Computed values

Crystal	Space group	Case	Method	Remark	Result	observed
thallium gallium ditelluride	Ama2	-	HSE06 hybrid DFT	-	calculated smallest direct gap 1.380 eV; directional harmonic mean hole mass ⟨1/mh*⟩⁻¹ 0.781 m0	TlGaTe2 (I4/mcm): hole mass 0.73 m_e (Hall effect analysis)
LuI3O9	P21/c	-	revPBE0	-	calculated smallest direct gap 5.375 eV	-
rock salt burnt lime	-	+1.2% uniaxial strain along [110]	r2SCAN+rVV10	-	calculated smallest direct gap 4.488 eV	unstrained CaO (NaCl type, Fm-3m): smallest direct gap 6.88 eV (single crystal, 2 K, direct gap at X point)
C6H5NO3	P21/m	at 1 GPa	r2SCAN+D3(BJ)	-	calculated smallest direct gap 2.960 eV	-
Al6Te2Se3S	P3m1	+2% biaxial strain in the (0001) plane	PBEsol+D3	-	calculated smallest direct gap 1.224 eV	-
Ga4AlB3As8	Pmm2	-	HSE06 hybrid DFT	-	calculated smallest direct gap 1.032 eV	-
In4SiC4	P63mc	-	HSEsol	-	calculated smallest direct gap 0.474 eV	-
ordered ZnS0.25Se0.5Te0.25	I-42m	-	SCAN0	doubtful: the cell isn't fully relaxed	calculated smallest direct gap 3.344 eV	-
AgAuSiSSe2	P21	-	DFT-LDA	doubtful: the cells may differ in a second way, such as a distortion that only some of them made, so their differences needn't come from the stated change	calculated smallest direct gap 1.904 eV	-
K2InBiI6	R3	-	DFT (PBEsol)	-	calculated smallest direct gap 0.884 eV	-
Ga2SnGeO7	Cm	on the lattice of In2SnGeO7	r2SCANh	-	calculated smallest direct gap 2.540 eV	-
boron monosulfide	Fmm2	-	rev-vdW-DF2	-	calculated smallest direct gap 3.159 eV	-
RbKNaSb	P-6m2	-	B1WC	-	calculated smallest direct gap 0.995 eV	-
ordered MgSe0.125Te0.875	Fmm2	+1.5% biaxial strain in the (100) plane, other dimensions held	r2SCAN+D3(BJ)	-	calculated smallest direct gap 2.778 eV	-
GaAl2As3	P3m1	+3.6% biaxial strain in the (0001) plane	MGGAC	-	calculated smallest direct gap 1.678 eV	-
Li2BaGeO4	I-42m	-	DD-r2SCANH	-	calculated smallest direct gap 7.156 eV	-
zinc metaborate	I4/m	-	HSE06 hybrid DFT	-	calculated smallest direct gap 6.084 eV; directional harmonic mean hole mass ⟨1/mh*⟩⁻¹ 2.793 m0	-
CaOF	C2/m	+3.6% biaxial strain in the (001) plane, other dimensions held	HSE06 hybrid DFT	-	calculated smallest direct gap 5.998 eV; mean biaxial stress (tension positive) 6.103 GPa	-
ordered Ba1.5Sr0.5SnO3	P-3m1	-	PBEsol+D3(BJ)	-	calculated smallest direct gap 2.288 eV	-
zirconium trisulphide	Cmcm	at 4.5 GPa	HSE06+D3	-	calculated smallest direct gap 1.606 eV	ZrS3 (ZrSe3 type, P21/m) at ambient pressure: smallest direct gap 2.57 eV (single crystal, E perpendicular to b, optical absorption)
ordered CaSn2Se1.5S1.5	P2/m	-	HISS	-	calculated smallest direct gap 0.924 eV; directional harmonic mean hole mass ⟨1/mh*⟩⁻¹ 0.198 m0	-
C26H18Se2	P-1	-	MGGAC	-	calculated smallest direct gap 2.316 eV	-
Au2AsPO8	P-4	-	MN12-SX	-	calculated smallest direct gap 4.096 eV	-
In2S3	Cc	-4.5% uniaxial strain along [010]	DFT-LDA	-	calculated smallest direct gap 1.497 eV	unstrained In2S3 (β, tetragonal, spinel type, I41/amd): smallest direct gap 2.03 eV
CaTl2Se2O8	R-3m	-	r2SCAN meta-GGA	-	calculated smallest direct gap 4.537 eV	-
cadmium metastannate	R-3c	-2% biaxial strain in the (0001) plane	HSE06 hybrid DFT	-	calculated smallest direct gap 2.656 eV; median optical transition energy 10.32 eV	unstrained CdSnO3 (Pnma): optical gap 3.0 eV (at an unstated temperature)
Cs2In3I2Br3	C2/m	-	DD-RSH-CAM	-	calculated smallest direct gap 3.712 eV	-
Na2La2SbCl5	I4/mmm	at 2 GPa	revPBE0	-	calculated smallest direct gap 0.847 eV	-
ordered Ba2AlGeAs0.5P0.5	Pm	-	HSE06 hybrid DFT	-	calculated smallest direct gap 0.874 eV; median optical transition energy 2.702 eV	-
ordered Mg0.25Zn0.75Se	P3m1	-	HSE06@PBE	-	calculated smallest direct gap 2.519 eV	-
SrCaGeO4	Cmcm	-	PBEsol+U	-	calculated smallest direct gap 2.786 eV	-
YSc3O6	R-3	-	HSE12s	-	calculated smallest direct gap 6.346 eV	-